Computed values

formula	space group	case	functional	result	experiment
CSi3	P3m1	-	GFN1-xTB (tight binding)	Hill-averaged shear modulus GH 63.36 GPa; Young's modulus E in the Hill approximation 160.7 GPa; elastic stiffness coefficient c11 192.6 GPa; elastic stiffness coefficient c12 61.09 GPa; elastic stiffness coefficient c13 66.67 GPa; elastic stiffness coefficient c33 282.1 GPa	-
CuAu-type LiBi	-	-	SevenNet-0 (machine-learned potential)	Hill-averaged shear modulus GH 8.79 GPa; Young's modulus E in the Hill approximation 24.26 GPa; elastic stiffness coefficient c11 62.86 GPa; elastic stiffness coefficient c12 42.48 GPa; elastic stiffness coefficient c13 20.49 GPa; elastic stiffness coefficient c33 35.38 GPa	-
ZnSe	P6₃mc	with the lattice vectors of ZnS	LDA	Hill-averaged shear modulus GH 23.50 GPa; Young's modulus E in the Hill approximation 66.67 GPa; elastic stiffness coefficient c11 166.0 GPa; elastic stiffness coefficient c12 127.5 GPa; elastic stiffness coefficient c13 107.0 GPa	unstrained ZnSe (F-43m): shear modulus 29 GPa (polycrystal, 298 K), Young's modulus 70.97 GPa
fluorite-type MgF2	Fm-3m	-	PBEsol+D3(BJ)	Hill-averaged shear modulus GH 30.01 GPa; Young's modulus E in the Hill approximation 81.62 GPa; elastic stiffness coefficient c11 248.9 GPa; elastic stiffness coefficient c12 21.27 GPa; elastic stiffness coefficient c44 6.58 GPa	MgF2 (P42/mnm): shear modulus 54.5 GPa (polycrystal), Young's modulus 138 GPa (298 K)
In₂CN	R3̄m	with the lattice vectors of Sc₂CN	PET-OMat-S (machine-learned potential)	Hill-averaged shear modulus GH 104.7 GPa; Young's modulus E in the Hill approximation 271.4 GPa; elastic stiffness coefficient c11 372.0 GPa; elastic stiffness coefficient c12 163.4 GPa; elastic stiffness coefficient c13 140.2 GPa; elastic stiffness coefficient c33 362.6 GPa	-
Fe4Pt	I4/mmm	-	MACE-MPA-0 (machine-learned potential)	Hill-averaged shear modulus GH 68.87 GPa; Young's modulus E in the Hill approximation 184.2 GPa; Voigt-Reuss-Hill Poisson ratio ν_VRH 0.337; longitudinal wave speed cL in a polycrystal 5.081 km/s; aggregate shear-wave velocity VS 2.519 km/s; Debye temperature from elastic constants 359.8 K	-
SrTaZn₄Sb₄	P2/m	-	MACE-MPA-0 (machine-learned potential)	Hill-averaged shear modulus GH 18.35 GPa; Young's modulus E in the Hill approximation 50.09 GPa; Voigt-Reuss-Hill Poisson ratio ν_VRH 0.365; longitudinal wave speed cL in a polycrystal 3.427 km/s; aggregate shear-wave velocity VS 1.582 km/s; Debye temperature from elastic constants 186.5 K	-
Li2TaSbO6	P4/m	-	PBE	Hill-averaged shear modulus GH 98.75 GPa; Young's modulus E in the Hill approximation 243.4 GPa; elastic stiffness coefficient c11 245.0 GPa; elastic stiffness coefficient c12 120.5 GPa; elastic stiffness coefficient c13 51.38 GPa	-
Y₄P₃F₃	P2/m	-	SevenNet-0 (machine-learned potential)	Hill-averaged shear modulus GH 23.66 GPa; Young's modulus E in the Hill approximation 63.98 GPa	-
TiMoCoNi	F4̄3m	-	PET-OMat-S (machine-learned potential)	Hill-averaged shear modulus GH 64.44 GPa; Young's modulus E in the Hill approximation 173.6 GPa; elastic stiffness coefficient c11 245.1 GPa; elastic stiffness coefficient c12 160.6 GPa; elastic stiffness coefficient c44 85.51 GPa; Voigt-Reuss-Hill Poisson ratio ν_VRH 0.347	-
half-Heusler ScNiSb	-	-	r²SCAN	Hill-averaged shear modulus GH 74.33 GPa; Young's modulus E in the Hill approximation 182.9 GPa; elastic stiffness coefficient c11 218.5 GPa; elastic stiffness coefficient c12 60.39 GPa; elastic stiffness coefficient c44 71.33 GPa	-
NiO	R3̄m	-	PBE	Hill-averaged shear modulus GH 76.65 GPa; Young's modulus E in the Hill approximation 203.4 GPa; elastic stiffness coefficient c11 295.7 GPa; elastic stiffness coefficient c12 141.4 GPa; elastic stiffness coefficient c13 155.1 GPa; elastic stiffness coefficient c33 270.7 GPa	shear modulus 89.5 GPa (trigonal, single crystal, 300 K, Hill average from single-crystal constants, ultrasonic pulse), Young's modulus 231.9 GPa (single crystal, 298 K, Voigt-Reuss-Hill average of measured pseudocubic elastic constants)